Computed values

MoSiC2 (P3m1), +2.4% (0001) biaxial strain
functional: PBE
lattice parameter along the a axis: 3.193 Å
unit-cell edge length c: 5.503 Å
mass density: 5.060 g/cm³
mean nearest-neighbour (NN) spacing: 1.960 Å
shortest C nearest-neighbour distance: 1.927 Å
longest C–X distance (X = first-shell neighbor): 2.113 Å

SbBP2 (P3m1), P = 1.5 GPa
functional: rev-vdW-DF2
V/N: 19.0 Å3/atom

HfZr3 (P63/mmc), +0.8% biaxial strain in the (0001) plane
functional: BLYP
density of states within about 0.2 eV of the Fermi energy: 0.941 states/eV per atom

ZnV2O6 (C2), +2.25% (001) biaxial strain
functional: r2SCAN
directional harmonic mean hole mass ⟨1/m_h*⟩⁻¹: 2.279 m_0

GeSnO4 (Cmmm)
functional: PBE
remark: doubtful
average high-frequency dielectric constant: 4.915

HfNbNi2 (P4/mmm)
functional: SevenNet-l3i5 (machine-learned potential)
softest optical mode frequency at q = 0 (negative if unstable): 75.46 cm-1

Mg10TlGa (C2)
functional: PET-MAD-S 1.6 (machine-learned potential)
remark: without LO-TO splitting
ω_max(Γ): 271 cm-1

PbZnTe2 (P3m1)
functional: rVV10
mass density: 5.850 g/cm³
mean nearest-neighbour (NN) spacing: 2.803 Å
lattice parameter along the a axis: 4.421 Å
unit-cell edge length c: 8.849 Å
d_avg (Te site to first-shell neighbours): 2.861 Å

FePtGe2 (P21)
functional: PET-OMat-S (machine-learned potential)
G_H: 39.65 GPa
Young's modulus (Voigt–Reuss–Hill average): 106.8 GPa

trigonal Se (P3121)
functional: PBE
G_H: 6.40 GPa
Young's modulus (Voigt–Reuss–Hill average): 15.67 GPa
elastic stiffness c11: 7.59 GPa
elastic stiffness c12: 2.52 GPa
elastic stiffness c13: 9.25 GPa
experiment: shear modulus = 6.6 GPa (trigonal gray, polycrystal), Young's modulus = 24 GPa, C11 = 19.8 GPa (at room temperature, on a single crystal), C12 = 6.6 GPa (at room temperature, on a single crystal), C13 = 26.2 GPa (hexagonal, single crystal, 300 K)

SnGe (P2)
functional: PBE
V/N: 24.5 Å3/atom

Sr2ScTaO6 (Amm2)
functional: PBEsol
remark: doubtful
electron effective mass: 0.45 m_0

MnFePtNi (Pmmm), +2.4% biaxial strain in the (010) plane
functional: WC
density of states within about 0.2 eV of the Fermi energy: 1.094 states/eV per atom
mean carrier speed at the Fermi energy: 2.921 10⁵ m/s
spin polarization near the Fermi level: -36.98 %
largest single-site spin moment (m_max): 3.261 μ_B

GaAl2 (I4/mmm), P = 2.5 GPa
functional: PBE
density of states within about 0.2 eV of the Fermi energy: 0.395 states/eV per atom

In2GaN2Sb (P3m1)
functional: PET-OMAD-S (machine-learned potential)
softest optical mode frequency at q = 0 (negative if unstable): 28.68 cm-1

BaPtCd (P-6m2)
functional: PBEsol
heat of formation: -0.52 eV/atom

cubic CsPbF3 (Pm-3m), +1% (001) biaxial strain
functional: LDA
V/N: 21.3 Å3/atom
experiment: unstrained CsPbF3 (Pm-3m): volume = 22.12 Å³/atom (diffraction)

moganite (SiO2) (C2/c), -1% uniaxial strain along [001]
functional: HSE06@PBE
calculated minimum direct energy gap: 7.996 eV
experiment: unstrained SiO2 (P42/mnm): optical gap = 8.75 eV (single crystal, 290 K, optical absorption threshold)

Nd2Co3Ge5 (Ibam)
functional: PBE
lattice parameter along the a axis: 9.810 Å
cell length b: 11.85 Å
unit-cell edge length c: 5.903 Å

BiSbSe3, sheet
functional: PBE0@PBE
calculated band gap E_g: 1.74 eV

PbSi3C2Ge2 (Cmm2)
functional: PBE
density of states within about 0.2 eV of the Fermi energy: 0.327 states/eV per atom

Al3PAs2 (Imm2)
functional: PET-MAD-S 1.6 (machine-learned potential)
V/N: 22.1 Å3/atom

2H-CuInO2 (P6_3/mmc), +1.2% (0001) biaxial strain
functional: PBE
remark: without LO-TO splitting
ω_max(Γ): 673 cm-1
experiment: unstrained CuInO2 (3-layer polytype, R-3m): highest zone-centre phonon = 678 cm⁻¹ (powder, Raman)

InAl2NAs2 (Imm2)
functional: PET-OMat-S (machine-learned potential)
heat of formation: -0.30 eV/atom

Sr2HfTiO6 (Pmm2), +0.75% [100] uniaxial strain
functional: PBEsol
longest Ti–X distance (X = first-shell neighbor): 2.212 Å
⟨ε_⊥⟩: -0.179 %

wurtzite CdS (P6_3mc)
functional: PBEsol
V/N: 24.6 Å3/atom
experiment: volume = 25.12 Å³/atom (diffraction)

K2SiO3 (Cmc2_1)
functional: r2SCAN
remark: doubtful
electron effective mass: 0.48 m_0

Ca2Zr2Se3Te3 (Amm2), at the lattice parameters of Pb2Zr2Se3Te3
functional: rev-vdW-DF2
calculated band gap E_g: 0.00 eV

GeSi3 (P2/m), +0.8% (001) biaxial strain
functional: PET-MAD-S 1.6 (machine-learned potential)
remark: without LO-TO splitting
ω_max(Γ): 489 cm-1
experiment: Si0.75Ge0.25 (diamond-type random alloy, Fd-3m): highest zone-centre phonon = 502 cm⁻¹ (film, 300 K, Raman scattering)

InGa2AlO6 (R3), uniaxial ε_[11-20] = -3%, ε_⊥ = 0
functional: PBEsol
ΔE vs. the undeformed cell: 11.46 meV per atom
σ_uniaxial (tensile > 0): -11.86 GPa

PbMg2Se3 (P-3m1)
functional: PET-MAD-S 1.6 (machine-learned potential)
bulk modulus: 59 GPa

Sn2GeSi (P3m1), +0.75% (0001) biaxial strain
functional: PBE
V/N: 29.2 Å3/atom